Zr3SnO8 (Immm) by r2SCAN+D3(BJ) => E_form -3.2 eV/atom
ordered Si0.5Ge0.5 (Amm2), under biaxial strain of +2.4% in the (100) plane by LDA => volume per atom 21 Å³ per atom
tungsten diselenide (WSe2), 2D sheet, +3% equibiaxial in-plane strain by GFN1-xTB (tight binding) => calculated bandgap 1.6 eV
HfTa2C3 (I4/mmm), uniaxially strained by +1.6% along [100], zero transverse strain by r2SCAN => electronic density of states near the Fermi level (within about 0.2 eV) 0.275 states/eV per atom
Ta2CGe (R-3m) by PBEsol => calculated bandgap 0.0 eV
Zr2SnMoSe8 (P2/m) by rVV10 => ⟨d⟩ from the Se site to its 3 NNs 2.712 angstrom
SrPd2AsBi (I4mm) by PET-MAD-S 1.6 (machine-learned potential) => lowest q = 0 optical phonon frequency ν_opt (minus sign if imaginary) -42.72 cm-1
rutile hafnia by PBEsol => volume per atom 13 Å³ per atom [lab value: HfO2 (P21/c): volume = 11.53 Å³/atom (diffraction)]
fluorite-type lead(II) fluoride, +2.4% (001) biaxial strain, out-of-plane dimension fixed by GW (G0W0@PBE) => calculated smallest valence-to-conduction band gap at the same k-point 6.440 eV [lab value: unstrained PbF2 (cubic, Fm-3m): band gap = 5.0 eV]
WP (P-6m2) by CHGNet 0.3.0 (machine-learned potential) (remark: without LO-TO splitting) => ω_max(Γ) 258 cm-1
Pt4CuAl10 (I4/mmm), +1.2% uniaxial strain along [110] by EAM (force field) => E(ε) − E(0) 0.241 meV atom⁻¹, uniaxial tensile stress (negative in compression) 0.336 GPa
Mn2PtGa (Pmmm), +1% uniaxial deformation along [010] by PBEsol => electronic density of states near the Fermi level (within about 0.4 eV) 0.792 states/eV per atom, maximum local spin moment 3.068 μ_B, E(ε) − E(0) 0.558 meV atom⁻¹, uniaxial tensile stress (negative in compression) 1.450 GPa
silver antimony sulfide (AgSbS2) (R3m) by PBE => mh* (harmonic average over directions) 0.645 m_0, Hill shear modulus 15.40 GPa, E_VRH 42.32 GPa, elastic constant C11 74.29 GPa, elastic constant C12 34.71 GPa
RhCo3Ni4Al8 (P4/mmm), [110], [001] shear strain component = +2.25% by LDA => electronic density of states near the Fermi level (within about 0.4 eV) 0.503 states/eV per atom, E(ε) − E(0) 2.568 meV atom⁻¹, shearing stress 3.185 GPa
W2HfSnSe8 (C2/m) by PBE => calculated bandgap 0.0 eV
rock salt germanium monotelluride by PBE => E_form -0.1 eV/atom [lab value: GeTe (R3m): formation enthalpy = -49.6 kJ/mol, or -0.257 eV per atom (at 298 K)]